DFT results

monoclinic Sn7ZnO8 (space group Cm), uniaxial strain ∥ [100]: +1% by LDA → hole mass (harmonic mean over directions) 2.273 m_e
monoclinic TaNbC2 (space group C2/m), atomic ordering with R-3m symmetry by revPBE → density of states within about 0.4 eV of the Fermi level 0.334 states/eV per atom
tetragonal VIrO4 (space group I41md) by PBE+U → lattice constant a 6.432 Å, lattice constant c 6.209 Å
La2ScRuO6 (space group Fm-3m) by MACE-MPA-0 (machine-learned potential) → lowest optical phonon at the zone centre (negative if imaginary) -234.8 cm⁻¹
cubic Ba2ZrMoO6 (space group Fm-3m), [111] axis strained by -3.6%, remaining dimensions unchanged by PBEsol → theoretical band gap 0.00 eV
hexagonal Ti3Pd3GeSi2 (space group P-62m) by PET-OMat-S (machine-learned potential) → energy of formation -0.75 eV/atom
BiTe (space group Fm-3m), +1.5% biaxial strain in the (110) plane by GFN1-xTB (tight binding) (remark: without LO-TO splitting) → top optical phonon 158 cm-1; vs lab value: BiTe (P-3m1): highest zone-centre phonon = 128 cm⁻¹ (film, Raman at room temperature)
tetragonal IrCuAl2 (space group P4/mmm), under an applied pressure of 2 GPa by PBEsol → volume 13.0 Å³/atom
HfZrTi2N4 (space group Pmmm), +1.6% biaxial strain in the (010) plane, other dimensions held by PBE → mean distance to the nearest neighbour 2.215 Å, shortest distance from N to its first shell of neighbours 2.214 Å, longest distance from N to its first shell of neighbours 2.288 Å
orthorhombic WMo (space group Cmme) by PBE → volume 16.0 Å³/atom
orthorhombic ZnPtO3 (space group Cmcm), under an applied pressure of 4 GPa by RPBE (remark: doubtful) → hole mass (harmonic mean over directions) 1.437 m_e
AlI3, 2D sheet, under an in-plane biaxial strain of +3% by HSE06 → electron affinity 3.59 eV
monoclinic Sn5Ge3 (space group Cm) by PBEsol → volume 30.0 Å³/atom
trigonal InGaAl2Sb4 (space group P3m1), ordered, space group P3m1, 40% unlike pairs by PBEsol → volume 30.4 Å³/atom
cubic Li2RhGa (space group F-43m) by SCAN → theoretical band gap 0.00 eV
Cu3Al (space group P4/mmm) by EAM (force field) (remark: without LO-TO splitting) → top optical phonon 308 cm-1
CaCd2Sb2 (space group P-3m1) by PET-OMat-S (machine-learned potential) → energy of formation -0.45 eV/atom
Ba3SrNb2O9 (space group P-3m1) by BLYP (remark: doubtful: it includes the strain energy of another functional's geometry) → energy of formation -3.13 eV/atom
tetragonal Pb3ZrHf2O9 (space group P4/mmm), under an applied pressure of 10 GPa by HSE06@PBE → theoretical smallest direct gap 3.479 eV
stishovite (SiO2) (space group P42/mnm) by rigid-ion Morse (force field) → energy relative to the Cmce structure 161.4 meV/atom
tetragonal PdNi2 (space group I4/mmm) by PET-OMat-S (machine-learned potential) → volume 12.4 Å³/atom
trigonal GaAl2PAs2 (space group P3m1) by PBEsol → static permittivity 12.4
trigonal NaLiSe2 (space group P3m1) by SevenNet-l3i5 (machine-learned potential) → lowest optical phonon at the zone centre (negative if imaginary) -30.59 cm⁻¹
monoclinic SnSiO4 (space group Cc) by PBEsol → theoretical smallest direct gap 3.064 eV
Si4GeC3 (space group P-43m), -2% biaxial strain in the (001) plane by PET-MAD-S 1.6 (machine-learned potential) → volume 12.2 Å³/atom
Ba2ZnSO6 (space group Fm-3m) by HSE06 → theoretical smallest direct gap 1.172 eV
Mg2TlZn (space group F-43m) by PET-MAD-S 1.6 (machine-learned potential) → elastic constant C11 21.88 GPa, elastic constant C12 48.88 GPa, elastic constant C44 0.29 GPa
cubic BaZnFeH6 (space group F-43m) by LDA → volume 9.8 Å³/atom
tetragonal GeSi5N8 (space group I-4) by revPBE → energy of formation -0.78 eV/atom
2H-SnS2 (space group P-3m1), ε_biax = +0.5% in the (0001) plane by MACE-MPA-0+D3(BJ) (machine-learned potential) → lowest optical phonon at the zone centre (negative if imaginary) 200.0 cm⁻¹
SiMoTa2O8 (space group P-4m2) by PBEsol (remark: doubtful: it includes the strain energy of another functional's geometry) → energy of formation -2.19 eV/atom
trigonal Sn2S3Se (space group P3m1) by rev-vdW-DF2 → energy of formation -0.20 eV/atom